Computed values

Mg<sub>2</sub>O<sub>8</sub>V<sub>2</sub>Zn [C2/m, #12] by DFT-r2SCAN -> transverse elastic wave velocity in the polycrystal 4.002 km s⁻¹, elastic-constant Debye temperature T<sub>D</sub> 597.7 K
Co<sub>3</sub>ScTi<sub>2</sub> [P4/mmm, #123] by DFT-PBEsol -> B<sub>0</sub> 145 GPa
In<sub>4</sub>SSe [C2/m, #12] by PET-OMAD-S (machine-learned potential) -> elastic-constant Debye temperature T<sub>D</sub> 192.2 K
Zr4GaSnN2 [P-6m2], neutral Zr interstitial, 32-atom cell by DFT-HSE06 -> density of electronic states g(E) within roughly 0.4 eV on either side of the Fermi level 0.381 states/eV per atom
HgO<sub>2</sub>Rb<sub>2</sub> [I4/mmm, #139] by DFT-HSE06 -> volume per atom 25.0 Å3/atom; vs measured: volume = 24.20 Å³/atom (diffraction)
AgO<sub>2</sub>Rb<sub>5</sub>S [P4/mmm, #123] by DFT-HSE06 -> theoretical energy band gap 2.56 eV
pyrite-type RuS<sub>2</sub> [Pa-3, #205] by TASK -> theoretical energy band gap 0.97 eV; vs measured: band gap = 1.3 eV
CoGa<sub>4</sub>Ru<sub>2</sub>Sc [R-3m, #166] by DFT-HSE06 (remark: doubtful: it includes the strain energy of another functional's geometry) -> heat of formation -0.41 eV atom⁻¹
CoRh<sub>4</sub>(110) slab [I4/m, #87], film thickness 8.3 Å by SevenNet-0 (machine-learned potential) -> surface energy 2.13 J/m^2
CaZnSbH [R3m], Sn substituting for Sb, 12.5% Sn by TASK (remark: doubtful: the moment doesn't fit the electron count, so bands are partly filled on this k-mesh) -> net spin magnetisation per cell 0.563 Bohr magnetons, largest local magnetic moment (spin contribution) 0.109 Bohr magnetons
As<sub>2</sub>Ca<sub>6</sub>Ni [P-62m, #189] by r2SCAN+rVV10 -> density of electronic states g(E) within roughly 0.2 eV on either side of the Fermi level 0.563 states/eV per atom
Al<sub>3</sub>Fe<sub>4</sub>GaIr<sub>4</sub>Mn<sub>4</sub> [P-43m, #215] by DFT-PBEsol -> B<sub>0</sub> 172 GPa
AgScTe<sub>2</sub> [R3m, #160] by DFT-HSE06 -> theoretical energy band gap 1.02 eV
F<sub>6</sub>FrMnRb [F-43m, #216] by r2SCAN+rVV10 -> largest local magnetic moment (spin contribution) 2.575 Bohr magnetons
AuGaZr [F-43m, #216] by PET-OMat-S (machine-learned potential) -> heat of formation -0.57 eV atom⁻¹
As<sub>5</sub>La<sub>6</sub>P(010) slab [C2/m, #12], film thickness 12.9 Å by GAM (remark: doubtful: the gap is so narrow that the bands may be crossed or inverted) -> theoretical smallest valence-to-conduction band gap at the same k-point 0.337 eV
GeMn<sub>3</sub> [R-3m, #166] by SOGGA11 -> theoretical energy band gap 0.00 eV; vs measured: GeMn3 (phase not stated): band gap = 0 eV (a metal, no gap)
HfTiAuCu [P4mm], (110) surface, 4.6 Å film by MACE-MPA-0 (machine-learned potential) -> surface energy 1.41 J/m^2
C<sub>2</sub>FeY<sub>2</sub>(001) slab [C2/m, #12], film thickness 11.3 Å by DFT-HSE06 -> density of electronic states g(E) within roughly 0.2 eV on either side of the Fermi level 0.214 states/eV per atom, spin polarization ratio near the Fermi energy 2.68 %, largest local magnetic moment (spin contribution) 2.304 Bohr magnetons
Cu<sub>2</sub>PdTi<sub>2</sub> [P4/nmm, #129] by PET-MAD-S 1.6 (machine-learned potential) -> heat of formation -0.31 eV atom⁻¹
cubic Laves phase Cr<sub>2</sub>Hf, neutral vacancy on the chromium sublattice, Hf-rich limit, 24-atom supercell by DFT-HSE06 (remark: doubtful: it includes the strain energy of another functional's geometry) -> formation enthalpy 4.30 eV
Cl<sub>2</sub>F<sub>2</sub>La<sub>2</sub>Se [R-3m, #166], 2D form, 1-layer by r2SCAN+D3(BJ) -> heat of formation -3.35 eV atom⁻¹
Ga<sub>2</sub>InMg<sub>9</sub> [P4/mmm, #123], germanium dopant on a gallium site, Ge doping level: 25% by DFT-PBEsol -> density of electronic states g(E) within roughly 0.4 eV on either side of the Fermi level 0.388 states/eV per atom
HfZr4C4N [I4/mmm] by DFT-r2SCAN -> a-axis lattice constant 3.304 Å, unit-cell parameter c 23.42 Å, calculated density 7.867 g/cc, mean NN distance 2.306 Å, minimum interatomic distance 2.267 Å
BaO<sub>3</sub>Ti(001) slab [C2/c, #15], film thickness 8.9 Å by HISS -> theoretical smallest valence-to-conduction band gap at the same k-point 5.855 eV; vs measured: bulk BaO3Ti (tetragonal, P4mm): smallest direct gap = 3.13 eV (single crystal, 298 K, from k^2 extrapolation, optical absorption edge)
Hf<sub>3</sub>N<sub>8</sub>TaZr<sub>4</sub> [R-3m, #166], titanium dopant on a zirconium site (site 1 of 2), site fraction 1/8 by DFT-r2SCAN -> ΔE<sub>sub</sub> 0.35 eV
RuAl12 [Im-3], neutral Al vacancy, 26-atom cell by DFT-r2SCAN -> density of electronic states g(E) within roughly 0.4 eV on either side of the Fermi level 0.276 states/eV per atom
chalcopyrite GeN<sub>2</sub>Zn(110) slab, film thickness 8.0 Å by WC (remark: doubtful: it includes the strain energy of another functional's geometry) -> surface energy 1.86 J/m^2
CrPd<sub>3</sub> [Pm-3m, #221] by DFT (LDA) -> volume per atom 13.6 Å3/atom
Fe<sub>5</sub>Si [P-3m1, #164] by DFT-r2SCAN -> total magnetic moment per atom 1.93 μB/atom
BBaSe<sub>4</sub>Y [P2<sub>1</sub>/m, #11] by DFT-HSE06 -> a-axis lattice constant 6.476 Å, b lattice parameter 6.693 Å, unit-cell parameter c 8.599 Å
K2NaP [P63mc] by DFT (LDA) -> highest Gamma-point phonon wavenumber of the calculated cell 218.7 1/cm